According to r2SCAN meta-GGA, Zr2Nb2C3 (space group R3m) has a cell length a of 3.251 Å and a cell parameter along the c axis of 31.20 Å.
At the r2SCAN meta-GGA level, thallium replacing cadmium (TlCd) (next to 4 Se) in Mg2Cd2Se3Te (space group Cm) (1 in every 8 substituted) shows a cell length a of 14.56 Å, a lattice parameter b of 4.385 Å, a cell parameter along the c axis of 7.552 Å, a mean dopant-site bond length (CN = 4) of 2.894 Å and a relative change in volume per atom of 1.644 %.
According to DFT (PBEsol), cesium replacing barium (CsBa) (site 2 of 2) in Ba3ScNb2O9 (space group P-3m1) (1 in every 6 substituted) has a cell length a of 5.789 Å, a cell parameter along the c axis of 7.105 Å, a mean dopant-site bond length (CN = 12) of 2.944 Å and a relative change in volume per atom of 0.628 %.
According to r2SCAN meta-GGA, orthorhombic LaTiO3 (space group Pnma) has a cell length a of 5.602 Å, a lattice parameter b of 7.887 Å and a cell parameter along the c axis of 5.560 Å. Measurements on LaTiO3 (Pnma) find a = 5.616 Å (293 K, neutron powder diffraction, on the paper's own axes).
According to r2SCAN meta-GGA, P substituting for Se in BaAl2Se2Te2 (space group Cccm) (1 in 8) has a cell length a of 6.519 Å, a lattice parameter b of 11.81 Å, a cell parameter along the c axis of 11.95 Å, a mean dopant-site bond length (CN = 2) of 2.353 Å and a relative change in volume per atom of -0.381 %.
At the r2SCAN meta-GGA level, Cr substituting for Fe (next to 8 Fe) in D03 Fe3Ga (space group Fm-3m) (1 in 24) shows a cell length a of 5.800 Å, a mean dopant-site bond length (CN = 8) of 2.527 Å and a relative change in volume per atom of 0.284 %.
According to HSE06+D3, As substituting for S in SiSSe (space group C2/m) (10% As) has a cell length a of 11.81 Å, a lattice parameter b of 5.714 Å, a cell parameter along the c axis of 5.642 Å, a mean dopant-site bond length (CN = 2) of 2.347 Å and a relative change in volume per atom of 0.966 %.
At the DFT (PBEsol) level, Si substituting for Al in UAl3 (space group Pm-3m) (1 in 24) (remark: not the ground state) shows a cell length a of 4.207 Å, a mean dopant-site bond length (CN = 12) of 2.964 Å and a relative change in volume per atom of -0.728 %.
At the r2SCAN+rVV10 level, Ge2As2Te5 (space group P-3m1) shows a cell length a of 4.113 Å and a cell parameter along the c axis of 16.88 Å. Measurements on it find a = 4.084, c = 17.01 Å (trigonal).
At the r2SCAN meta-GGA level, LaCoPdP2 (space group P4/nmm) shows a cell length a of 4.160 Å, a cell parameter along the c axis of 9.397 Å, a mass density of 7.478 g/cm^3, a mean nearest-neighbour distance of 2.491 Å and a min. internuclear distance of 2.282 Å.
At the r2SCAN meta-GGA level, zirconium replacing yttrium (ZrY) in YScIr (space group P31m) (1 in every 9 substituted) shows a cell length a of 7.097 Å, a cell parameter along the c axis of 4.459 Å, a mean dopant-site bond length (CN = 15) of 3.279 Å and a relative change in volume per atom of -0.849 %.
At the DFT (PBEsol) level, Fe2Co3Pd3 (space group P3m1) shows a cell length a of 2.646 Å and a cell parameter along the c axis of 16.44 Å.
At the r2SCAN meta-GGA level, tantalum replacing titanium (Ta_{Ti}) (site 3 of 3) in Ti3VAl2C2 (space group P-3m1) (dopant: Ta, 16.7%) shows a cell length a of 3.010 Å, a cell parameter along the c axis of 27.22 Å, a mean dopant-site bond length (CN = 3) of 2.170 Å and a relative change in volume per atom of 0.507 %.
According to r2SCAN meta-GGA, ordered InAs0.2Sb0.8 (space group Cm) has a cell length a of 7.911 Å, a lattice parameter b of 22.89 Å and a cell parameter along the c axis of 4.583 Å.
At the r2SCAN meta-GGA level, HfZrIr4Zn2 (space group P4/mmm) shows a cell length a of 4.444 Å and a cell parameter along the c axis of 6.288 Å.
At the r2SCAN meta-GGA level, S substituting for Te in HgGa2Se2Te2 (space group C2) (1 in 10) shows a cell length a of 8.362 Å, a lattice parameter b of 11.21 Å, a cell parameter along the c axis of 5.968 Å, a mean dopant-site bond length (CN = 3) of 2.416 Å and a relative change in volume per atom of -1.716 %.